Computed values

formula	space group	system	functional	theoretical E_gap [eV]	observed
BaCaGeO4	Pnma	-	DFT-HSE06	5.5	-
PdRuSi2Te2	P21/c	-	DFT-HSE06	0.2	-
Zr3GeO8	Fmm2	-	DFT-HSE06	5.3	-
Ba2Al(PO4)2(OH)	P21/m	-	DFT-HSE06	7.1	-
PaTc3B2	P6/mmm	-	DFT-r2SCAN	0.0	-
NaTaSeS	P63mc	-	r2SCAN+rVV10	0.7	-
orthorhombic InS	Pnnm	-	DFT-HSE06	1.8	band gap = 2.11 eV (orthorhombic, single crystal, 10 K, optical absorption)
AuSc18Ga5O36	P-1	start: r²SCAN	GW (G₀W₀@r2SCAN)	3.6	-
Cs2TlBr5	Pnma	-	r2SCAN+rVV10	1.4	-
Mg2InPN4	I-42m	-	DFT-HSE06	3.0	-
YBiAsCl3	P-3	-	DD-r2SCANH with spin-orbit coupling	1.6	-
K7NaSn8O12	R32	-	DFT-HSE06	1.8	-
TlIn6Al8IrO24	P-3m1	-	r2SCANh	2.0	-
LiAlAs4	F222	-	DFT-HSE06	1.7	-
V4S5	C2/m	-	DFT-HSE06	0.9	-
Y3RuO7	C2221	-	DFT-HSE06	2.3	-